Task: estimate the DFT (LDA) result for Lu$_{3}$TeS$_{2}$ (P-3m1, no. 164) (remark: doubtful: it includes the strain energy of another functional's geometry).
Answer: enthalpy of formation -1.75 eV/atom

Task: estimate the rVV10 result for NbCoMo$_{4}$ (Cmm2, no. 35) (+2.4% biaxial strain in the (001) plane, other dimensions held).
Answer: density of electronic states g(E) within roughly 0.2 eV on either side of the Fermi level 0.816 states/eV per atom

Q: What does r²SCAN+rVV10 give for Ge$_{2}$S$_{3}$Te (P3m1, no. 156)?
A: The B$_{0}$ is 40 GPa.

Task: estimate the DFT (LDA) result for ilmenite-type magnesium metastannate (R-3, no. 148) (remark: doubtful: it includes the strain energy of another functional's geometry).
Answer: enthalpy of formation -2.41 eV/atom

Task: estimate the PET-OMat-S (machine-learned potential) result for ZrTa$_{2}$Rh$_{9}$ (P-3m1, no. 164) (+2% uniaxial strain along [11-20]).
Answer: strain energy E$_{s}$ 6.283 meV per atom and axial stress under uniaxial loading (tensile positive) 6.510 GPa

Q: What does r²SCAN+D3(BJ) give for CdHg$_{3}$O$_{4}$ (Pm, no. 6)?
A: The B$_{0}$ is 65 GPa.

Task: estimate the DFT-r2SCAN result for Sr2Ta2O7 (Cmcm) (at 10 GPa).
Answer: V/N 13.0 Å³/atom
Measurements on Sr2Ta2O7 (Cmc21) at ambient pressure find a volume of 13.84 Å³/atom (diffraction).

Q: What does SCAN give for BaAu$_{3}$Ag$_{2}$ (P6/mmm, no. 191)?
A: The calculated electronic band gap is 0.00 eV.

Q: What does PET-OMAD-S (machine-learned potential) give for Pb$_{7}$Sn$_{3}$ (C2/m, no. 12) (-1% biaxial strain in the (001) plane) (remark: without LO-TO splitting)?
A: The highest-frequency Γ mode without LO–TO splitting is 81 cm⁻¹.

Q: What does PBEsol+DMFT give for K$_{2}$MoOBr$_{5}$ (I4mm, no. 107)?
A: The largest persistent d-electron local moment in the paramagnet is 0.935 Bohr magnetons and the max. instantaneous d moment is 1.765 Bohr magnetons.

Q: What does DFT-PBEsol give for Be$_{3}$Zn$_{2}$O$_{5}$ (R3m, no. 160)?
A: The directionally averaged hole effective mass (harmonic mean) is 1.351 m_e.

Q: What does PET-OMAD-S (machine-learned potential) give for MoPt5 (P-62m)?
A: The V/N is 14.9 Å³/atom.

Task: estimate the vdW-DF-cx result for Hf2CuPd (Fm-3m).
Answer: density of electronic states g(E) within roughly 0.2 eV on either side of the Fermi level 0.995 states/eV per atom and mean carrier speed at the Fermi energy 3.808 10⁵ m/s

Task: estimate the DFT (LDA) result for K$_{2}$HgSiS$_{2}$Se$_{2}$ (C2, no. 5).
Answer: directionally averaged hole effective mass (harmonic mean) 0.976 m_e

Q: What does GW (G₀W₀@PBE) give for rock-salt CaTe (Fm-3m) (-2.4% biaxial strain in the (001) plane)?
A: The calculated electronic band gap is 2.58 eV.
Measurements on unstrained CaTe (Fm-3m) find an optical gap of 4.1 eV.

Task: estimate the DFT-HSE06 result for WMoRhPt (Pmmm, no. 47).
Answer: V/N 14.7 Å³/atom